- Ga4CO4 (space group I-4): SCAN electron effective mass 0.25 m_e
- CdSe2Te2Zn3 (space group No. 8), (001) in-plane biaxial strain of +3.6%: r2SCAN meta-GGA (remark: without LO-TO splitting) highest zone-center phonon 194 cm-1
- Se2SnZn (space group No. 8): WC volume 27.2 Å³/atom
- CuO2SeSr2 (space group No. 123): r2SCAN meta-GGA volume 17.7 Å³/atom
- Mo2TaZr (space group No. 225), in the unit cell of ZrTaNb2: r2SCAN meta-GGA density of states within about 0.2 eV of the Fermi level 1.317 states/eV per atom, mean Fermi velocity 4.803 10⁵ m/s
- Mg5ZnTe6 (space group P-31m), +1% uniaxial strain along [0001]: HSE06 hybrid DFT (remark: without LO-TO splitting) highest zone-center phonon 291 cm-1
- niobium diboride (space group No. 194): DFT (PBEsol) theoretical band gap 0.00 eV [measured: NbB2 (phase not stated): band gap 0 eV (metallic, no gap)]
- As3B4InN2 (space group No. 160): revTPSS (remark: doubtful: it includes the strain energy of another functional's geometry) formation energy 0.16 eV/atom
- wurtzite BP (space group P63mc): HSE06 hybrid DFT theoretical smallest direct gap 3.671 eV [measured: BP (F-43m): smallest direct gap 4.25 eV (film, photo- and electroreflectance)]
- KCuCdS2 (space group Cmme): r2SCAN meta-GGA (remark: doubtful) hole mass (harmonic mean over directions) 1.233 m_e
- LaH2I (space group R-3m): HSE06+D3(BJ) electron effective mass 1.31 m_e
- AsGaIn5Sb5 (space group No. 156): HSE06 hybrid DFT (remark: doubtful: it includes the strain energy of another functional's geometry) formation energy -0.23 eV/atom
- CInV2 (space group No. 194): DFT (PBEsol) density of states within about 0.2 eV of the Fermi level 0.620 states/eV per atom
- Nb4Rh (space group No. 166): MACE-MPA-0 (machine-learned potential) formation energy -0.20 eV/atom
- MoN6Nb2Zr3 (space group No. 187): r2SCAN meta-GGA theoretical band gap 0.00 eV
- NbRhSi (space group No. 216): r2SCAN meta-GGA volume 16.9 Å³/atom [measured: NbRhSi (Pnma): volume 14.48 Å³/atom (diffraction)]